Q: What does GGA-PBEsol give for Li3 Mn3 O8 Sb1 in C2/m, No. 12 ((001) biaxial strain, ε = +3.6%)?
A: The a is 10.63 Å, the unit-cell edge length b is 6.364 Å, the lattice parameter c is 6.046 Å, the density is 4.383 g cm⁻³, the ⟨dNN⟩ is 1.998 Å and the d_min(O–first shell) is 1.949 Å.

Task: estimate the GGA-PBEsol result for Ba1 O6 Pb1 Ti2 in Fm-3m, No. 225 (remark: without LO-TO splitting).
Answer: highest optical phonon frequency at Γ 766 cm^-1

Task: estimate the r²SCAN+rVV10 result for Mn2 P2 S3 Se3 in R3, No. 146.
Answer: a 6.197 Å, lattice parameter c 19.69 Å, density 3.841 g cm⁻³ and ⟨dNN⟩ 2.209 Å

Task: estimate the SevenNet-l3i5 (machine-learned potential) result for Cu2 Ga1 S4 Y1 in I-4, No. 82 (remark: without LO-TO splitting).
Answer: highest optical phonon frequency at Γ 308 cm^-1

Q: What does r2SCAN meta-GGA give for Pt3Pd5Si8 in Pm (+2.4% shear strain between [001] and [010])?
A: The density of states N(E) averaged over approximately EF ± 0.4 eV is 0.244 states/eV per atom, the strain energy per atom is 2.320 meV atom⁻¹ and the stress in shear is 2.099 GPa.

As measured, unstrained KCo2In9 (P6/mmm) has a volume of 23.63 Å³/atom (293 K, diffraction).
Task: estimate the GGA-PBEsol result for KCo2In9 in P6/mmm (+1.5% biaxial strain in the (10-10) plane).
Answer: volume 23.2 Å3/atom

Q: What does PW91 give for Br3 Rb1 Sn1 in Pm-3m, No. 221 (under 2 GPa pressure) (remark: doubtful: so small a gap may close between the k-points)?
A: The computed bandgap is 0.07 eV.

Q: What does rSCAN give for Al2 As1 P1 in P-4m2, No. 115 (remark: doubtful: it includes the strain energy of another functional's geometry)?
A: The ΔEf is -0.70 eV/atom.